face-centered cubic Ti
functional: PBEsol
DOS within ~0.2 eV of E_F: 1.653 states/eV per atom
average Fermi velocity: 3.549 10⁵ m/s
direction-averaged ω_p: 6.022 eV
orientationally averaged ρλ figure of merit: 5.270 10⁻¹⁶ Ω m²
total energy relative to the hexagonal close-packed (A3) phase: 56.73 meV atom⁻¹
lab value: Ti (P63/mmc): plasma energy = 2.52 eV (Drude fit by eye to infrared optical constants)